Calculated properties

Crystal, Space group, System, Theory, Remark, Result, expt.
GeCrTe3, -, "V substituting for Cr in a sheet, 25% V", DFT-PBE, -, total magnetization of the cell 11 Bohr magnetons; maximum spin magnetic moment on a single atom 3.076 Bohr magnetons, -
brookite TiO2, -, -, DFT-HSE06, -, calculated smallest direct gap 3.858 eV, "band gap = 3.2 eV (brookite, approximate)"
Cd2ZnMg3Te6(010) surface, Cm, 13.6 Å film, PBEsol+D3, -, calculated smallest direct gap 1.889 eV, -
ordered Zr0.5Ti0.5N, R-3m, "boron substituting for nitrogen (B(N)) (next to 3 Ti and 3 Zr), 1 in 16", DFT-r2SCAN, -, DOS within ~0.4 eV of E_F 0.348 states/eV per atom, -
Fe3O4, F-43m, -, DFT-PBEsol, -, a-axis length 8.320 angstrom, a = 8.394 Å (diffraction)
In3Ag, P6_3/mmc, "nickel substituting for silver (Ni(Ag)), 1 in 6", DFT-PBEsol, -, substitutional energy 0.23 eV, -
ordered NbAs0.5P0.5(010) surface, Pc, 19.1 Å film, r2SCAN+D3(BJ)-ATM, doubtful: the gap is so narrow that the bands may be crossed or inverted, calculated smallest direct gap 0.066 eV, -
NiPdCo2(110) surface, Pmmm, 8.3 Å film, DFT-PBE, -, magnetic moment per atom 1.18 μB/atom, -